{"formula": "Ti₂HfCN₂", "sg": "I4/mmm", "xc": "PBEsol", "remark": "without LO-TO splitting", "highest Γ-point phonon frequency [cm^-1]": 652}
{"formula": "Ti2InC", "sg": "P63/mmc", "case": "+1% biaxial strain in the (0001) plane", "lab value": "unstrained Ti2InC (P63/mmc): band gap = 0 eV (a metal, no gap)", "xc": "PBE", "calculated VBM–CBM gap [eV]": 0.00}
{"formula": "BaRu₂P₂", "sg": "I4/mmm", "xc": "r2SCAN", "ρλ along the c-axis [10⁻¹⁶ Ω m²]": 34.56}
{"formula": "rock-salt CaS", "sg": "Fm-3m", "case": "at 4 GPa", "xc": "r2SCAN", "electron band mass [m₀]": 0.38}
{"formula": "rock salt magnesium sulfide", "sg": "Fm3̄m", "case": "(001) in-plane biaxial strain of +2%, no out-of-plane cell relaxation", "xc": "RPBE", "direction-averaged hole mass mh (harmonic mean) [m₀]": 0.510, "strain energy [meV/atom]": 7.068, "average in-plane stress (σxx + σyy)/2 (tensile > 0) [GPa]": 3.000}
{"formula": "ScAlGaN₃", "sg": "P3m1", "xc": "HSE06", "calculated direct gap Eg,dir [eV]": 3.319}
{"formula": "BN", "sg": "F-43m", "xc": "PBE+D3(BJ)", "direction-averaged hole mass mh (harmonic mean) [m₀]": 0.522}
{"formula": "B3 aluminum phosphide", "case": "(001) plane strained biaxially by +1.5%", "lab value": "unstrained AlP (F-43m): band gap = 2.5 eV (4 K, excitonic edge of the indirect gap)", "xc": "HSE06@PBE", "calculated VBM–CBM gap [eV]": 2.13}
{"formula": "ZrAgCuAl", "sg": "P4mm", "xc": "PBEsol", "Debye temperature ΘD from the average sound velocity [K]": 315.5}
{"formula": "BaSn5", "sg": "P6/mmm", "xc": "MACE-MPA-0 (machine-learned potential)", "E_f [eV per atom]": -0.22}
{"formula": "Al₃BN₂P₂", "sg": "P4̄m2", "case": "uniaxial strain ∥ [001]: +1.6%", "xc": "HSE06", "calculated direct gap Eg,dir [eV]": 1.158}
{"formula": "fcc Ca", "sg": "Fm-3m", "case": "+4.5% shear strain between [001] and [110]", "xc": "PBEsol", "electronic DOS in a window of about ±0.2 eV centered on the Fermi energy [states/eV per atom]": 1.209, "free-carrier plasma energy averaged over all directions [eV]": 3.921, "ρ × λ (directional average) [10⁻¹⁶ Ω m²]": 14.06, "strain energy [meV/atom]": 3.590, "shear stress [GPa]": 0.683}
{"formula": "CdAlInSe₄", "sg": "I4̄", "xc": "PBEsol", "bulk modulus B0 [GPa]": 33}
{"formula": "Mg₂AgRh", "sg": "Fm3̄m", "xc": "MS2", "atomic volume [Å³/atom]": 16.0}
{"formula": "NiAs-type PtSn", "sg": "P63/mmc", "case": "at 4 GPa", "xc": "PBEsol", "relative change in volume ΔV/V0 [%]": -2.515}
{"formula": "4H-Ag", "sg": "P63/mmc", "case": "-1.5% biaxial strain in the (0001) plane", "lab value": "unstrained Ag (P63/mmc): volume = 18.04 Å³/atom (diffraction)", "xc": "PBEsol", "atomic volume [Å³/atom]": 16.3}
{"formula": "lithium nitrate", "sg": "R3̄c", "xc": "PBE", "atomic volume [Å³/atom]": 10.2}
{"formula": "rutile ZnF2", "sg": "P42/mnm", "case": "+2% biaxial strain in the (001) plane", "xc": "PBEsol", "strain energy [meV/atom]": 3.133, "average in-plane stress (σxx + σyy)/2 (tensile > 0) [GPa]": 2.549}
{"formula": "HgAl2Te4", "sg": "I-4", "xc": "PET-MAD-S 1.6 (machine-learned potential)", "Hill shear modulus [GPa]": 17.68, "Young's modulus E in the Hill approximation [GPa]": 44.41, "elastic stiffness c11 [GPa]": 44.80, "elastic stiffness c12 [GPa]": 19.32, "elastic stiffness c13 [GPa]": 25.03, "elastic stiffness c33 [GPa]": 45.82}
{"formula": "lithium oxide", "sg": "Fm3̄m", "case": "(001) plane strained biaxially by -2%", "lab value": "unstrained Li2O (Fm-3m): volume = 8.26 Å³/atom (diffraction)", "xc": "PBEsol", "atomic volume [Å³/atom]": 7.7}
{"formula": "TiSnC₂", "sg": "P4̄m2", "xc": "PET-MAD-S 1.6 (machine-learned potential)", "E_f [eV per atom]": 0.23}
{"formula": "carbon", "sg": "R3̄m", "case": "(0001) plane strained biaxially by -1.2%", "xc": "rev-vdW-DF2", "strain energy [meV/atom]": 10.83, "average in-plane stress (σxx + σyy)/2 (tensile > 0) [GPa]": -15.61}
{"formula": "W2Ag", "sg": "P-3m1", "xc": "r2SCAN", "ρλ figure of merit for basal-plane transport [10⁻¹⁶ Ω m²]": 9.319, "ρλ along the c-axis [10⁻¹⁶ Ω m²]": 7.812}
{"formula": "K₄Cl₃F", "sg": "Pm3̄m", "xc": "PET-OMAD-S (machine-learned potential)", "Hill shear modulus [GPa]": 11.11, "Young's modulus E in the Hill approximation [GPa]": 28.19, "highest Γ-point phonon frequency of the simulation cell [cm^-1]": 172.4, "Poisson's ratio from the Hill-averaged bulk and shear moduli": 0.268, "polycrystalline longitudinal sound velocity [km s⁻¹]": 4.114, "transverse wave speed cT in a polycrystalline solid [km s⁻¹]": 2.315}
{"formula": "wurtzite zinc sulfide", "sg": "P6₃mc", "case": "uniaxial strain ∥ [0001]: -3%", "lab value": "unstrained ZnS (P63mc): volume = 19.81 Å³/atom (diffraction)", "xc": "PET-OMat-S (machine-learned potential)", "atomic volume [Å³/atom]": 19.9}
{"formula": "antifluorite lithium selenide", "case": "external pressure of 6 GPa", "xc": "GW (G₀W₀@PBE)", "calculated direct gap Eg,dir [eV]": 5.758}
{"formula": "rutile MgF2", "sg": "P42/mnm", "case": "-2% uniaxial strain along [001]", "lab value": "unstrained MgF2 (P42/mnm): band gap = 12.4 eV (reflectance)", "xc": "PBE", "calculated direct gap Eg,dir [eV]": 7.136}
{"formula": "hexagonal WC", "sg": "P-6m2", "case": "+0.75% biaxial strain in the (10-10) plane", "lab value": "unstrained WC (simple hexagonal, P-6m2): a = 2.906, c = 2.837 Å (298 K), density = 15.7 g/cm³", "xc": "PBEsol", "c lattice constant [Å]": 2.850, "ρ [g/cm³]": 15.64, "average distance from each atom to its closest neighbor [Å]": 2.195, "shortest C–X distance (X in the first shell) [Å]": 2.195, "maximum first-shell C–neighbour separation r_max [Å]": 2.202, "out-of-plane strain ε⊥ for the (101̄0) orientation [%]": -0.460}
{"formula": "Al2PAs", "sg": "P-4m2", "case": "+4.5% biaxial strain in the (001) plane", "xc": "PBEsol", "Hill shear modulus [GPa]": 40.72, "Young's modulus E in the Hill approximation [GPa]": 101.3, "elastic stiffness c11 [GPa]": 125.3, "elastic stiffness c12 [GPa]": 28.34, "elastic stiffness c13 [GPa]": 51.19}
{"formula": "ordered Si₀.₅Sn₀.₅", "sg": "P6̄m2", "case": "(0001) plane strained biaxially by +1.5%", "xc": "PBE", "strain energy [meV/atom]": 5.080, "average in-plane stress (σxx + σyy)/2 (tensile > 0) [GPa]": 1.822}
{"formula": "ScAuO₂", "sg": "P6₃/mmc", "xc": "PBEsol", "atomic volume [Å³/atom]": 13.6}
{"formula": "TaZn₂", "sg": "Fd3̄m", "xc": "PBEsol", "resistivity ρ at 300 K [μΩ cm]": 19.3}